Compound, Space group, Case, Functional, Calculated E_g [eV], experiment
Pt₅Ga, P2/m, -, PBEsol, 0.0, -
hexabromodisilane, R-3, -, PBEsol+D3, 4.1, -
RhNiCu₂, Fm-3m, -, HSE06, 0.0, -
CaTlInBr3Cl, Cm, -, GW (G0W0 from HSE06), 4.7, -
ordered Ba₂Mg₀.₅Cd₀.₅, P4/mmm, -, r2SCAN, 0.0, -
YZn2Ga2, Fmmm, -, r2SCAN, 0.0, -
hexagonal beryllium nitride, -, -, RS-DDH, 5.2, "Be3N2 (Ia-3): band gap 3.8 eV (film, ellipsometry)"
Rb₂AgF₅, P4/mmm, -, r2SCAN, 0.0, -
antifluorite magnesium silicide, -, -2% (111) biaxial strain, HSE06, 0.5, unstrained Mg2Si (Fm-3m): band gap 0.77 eV (extrapolated to 0 K)
Cu4SnSiS6, Cm, -, optB86b-vdW, 0.2, "Cu2Sn0.5Si0.5S3 (alloy, Cc): band gap 1.4 eV"
Rb₂Li₂GeO₄, C2/m, constrained to the Rb₂Li₂PbO₄ lattice, r2SCAN, 2.4, -
ordered HgS₀.₂₅Se₀.₇₅, Pm, -, HISS, 0.3, -